Calculated properties

DFT-r2SCAN gives intermetallic SrPtCuZn (space group R3m) (uniaxially strained by +2.4% along [1-100]) (remark: without LO-TO splitting) a highest zone-center phonon frequency of 223 cm⁻¹. DFT (LDA) gives AlAs2In2N (space group P3m1) (remark: without LO-TO splitting) a highest zone-center phonon frequency of 512 cm⁻¹. BEEF-vdW gives intermetallic Ta3Ir (space group Pm-3n) (with the lattice vectors of Mo3Ir) (remark: without LO-TO splitting) a highest zone-center phonon frequency of 301 cm⁻¹. r2SCAN+SOC gives RbNaIn2Si2 (rubidium sodium indium silicide) (space group P4mm) a formation energy of -0.01 eV per atom. DFT-HSE06 gives cubic AsB (uniaxially strained by -1.5% along [001]) (remark: without LO-TO splitting) a highest zone-center phonon frequency of 724 cm⁻¹. Measurements on unstrained AsB (zinc blende, F-43m) find a highest zone-centre phonon of 698 cm⁻¹ (single crystal, 294 K, Raman spectroscopy). DFT-PBEsol gives BeZnSe2 (beryllium zinc selenide) (space group P3m1) (remark: without LO-TO splitting) a highest zone-center phonon frequency of 506 cm⁻¹. PET-OMat-S (machine-learned potential) predicts that As2AuIn3Te2 (space group P-4m2) (pressure: 2 GPa) has a volume of 30.8 Å³ per atom. DFT-HSE06 gives Ba2BrCuO2 (space group R-3m) a computed band gap of 3.88 eV. DFT (LDA) gives intermetallic Re3Ga (space group Fm-3m) (remark: without LO-TO splitting) a highest zone-center phonon frequency of 203 cm⁻¹. DFT-PBEsol gives intermetallic Zr2Al3 (space group Fdd2) a computed band gap of 0.00 eV. optB88-vdW gives intermetallic YInCu (space group I4mm) a formation energy of -0.23 eV per atom. DFT-r2SCAN gives ScSe2 (scandium selenide) (space group P-1) a lattice constant a of 3.891 Å, a lattice constant b of 5.368 Å, a lattice constant c of 7.389 Å, a density of 4.591 g/cm³, a mean distance to the nearest neighbour of 2.580 Å and a mean distance from Se to its nearest neighbour of 2.529 Å. DFT-HSE06 predicts that intermetallic Pt8NiPd (space group P4/m) (+1.6% equibiaxial strain in (001)) has a density of states within about 0.2 eV of the Fermi level of 0.520 states/eV per atom, a spin polarisation near the Fermi level of -33.82 % and a largest spin moment on one atom of 1.504 μB. DFT-r2SCAN gives ScAlB4 (scandium aluminum boride) (space group P6/mmm) ((1+1) SL) a resistivity at 300 K of 7.7 μΩ cm. DFT-PBEsol gives intermetallic Ta2NiAl3 (space group R-3m) a lowest optical phonon at the zone centre (negative if imaginary) of 123.5 cm⁻¹. EAM (force field) gives intermetallic Ti2Pt (space group I4/mmm) (remark: without LO-TO splitting) a highest zone-center phonon frequency of 262 cm⁻¹. DFT-HSE06 predicts that K2Ag2ThS4 (space group C2/m) (-1.6% uniaxial strain along [100]) has a computed band gap of 2.46 eV. DFT-PBEsol predicts that Cd5SSe5Zn (space group R3) (-1% equibiaxial strain in (0001)) has a volume of 26.2 Å³ per atom. DFT-r2SCAN gives PSeZn (space group Pmn21) a resistivity at 300 K of 47.1 μΩ cm. DFT-r2SCAN predicts that Rb2HgSnTe4 (rubidium mercury tin telluride) (space group I-42m) has a formation energy of -0.54 eV per atom. vdW-DF3-opt2 gives TiIrRhAl (space group I-4m2) a density of states within about 0.2 eV of the Fermi level of 0.277 states/eV per atom and a mean Fermi velocity of 6.046 10⁵ m/s. DFT-r2SCAN predicts that KScSe2 (space group R-3m) has a static dielectric constant of 13.5. optB88-vdW predicts that CaLaCu2As2 (calcium lanthanum copper arsenide) (space group P-3m1) has a formation energy of -0.92 eV per atom. DFT-HSE06 predicts that Rb2AuH5 (rubidium gold hydride) (space group I4mm) has a lowest optical phonon at the zone centre (negative if imaginary) of 60.20 cm⁻¹.